Simulation summary

hcp Cd, -4.5% biaxial strain in the (0001) plane; AM05 (remark: without LO-TO splitting); maximum zone-center phonon frequency (no LO-TO splitting): 98 1/cm
InTe (P63/mmc), +1.5% uniaxial strain along [11-20]; DFT-LDA (remark: without LO-TO splitting); maximum zone-center phonon frequency (no LO-TO splitting): 214 1/cm
wurtzite CuH, +1% biaxial strain in the (10-10) plane; DFT (PBE) (remark: without LO-TO splitting); maximum zone-center phonon frequency (no LO-TO splitting): 1152 1/cm
zinc-blende CdTe, +3.6% uniaxial strain along [001], other dimensions held; DFT (PBEsol) (remark: without LO-TO splitting); maximum zone-center phonon frequency (no LO-TO splitting): 135 1/cm [measured: unstrained CdTe (F-43m): highest zone-centre phonon = 141 cm⁻¹ (Raman scattering)]
NbFeSb half-Heusler; DFT (r2SCAN) (remark: without LO-TO splitting); maximum zone-center phonon frequency (no LO-TO splitting): 266 1/cm
In2ScTiO6 (I4/m, #87); MACE-MPA-0 (machine-learned potential) (remark: without LO-TO splitting); maximum zone-center phonon frequency (no LO-TO splitting): 740 1/cm
GaBNP (P-6m2, #187), on the lattice of AlBNP; PBE+D3(BJ) (remark: without LO-TO splitting); maximum zone-center phonon frequency (no LO-TO splitting): 1022 1/cm
CaInAs (P3m1, #156); SevenNet-0+D3(BJ) (machine-learned potential) (remark: without LO-TO splitting); maximum zone-center phonon frequency (no LO-TO splitting): 179 1/cm
TiW (P21/m, #11), +1.5% biaxial strain in the (001) plane; DFT (r2SCAN) (remark: without LO-TO splitting); maximum zone-center phonon frequency (no LO-TO splitting): 269 1/cm
SrPbZrSnO6 (I-4); MACE-MPA-0 (machine-learned potential) (remark: without LO-TO splitting); maximum zone-center phonon frequency (no LO-TO splitting): 708 1/cm
Mg2CdZnO4 (P3m1), +1.2% biaxial strain in the (11-20) plane; DFT (PBE) (remark: without LO-TO splitting); maximum zone-center phonon frequency (no LO-TO splitting): 588 1/cm
rock-salt RbH (Fm-3m); DFT (PBEsol) (remark: without LO-TO splitting); maximum zone-center phonon frequency (no LO-TO splitting): 439 1/cm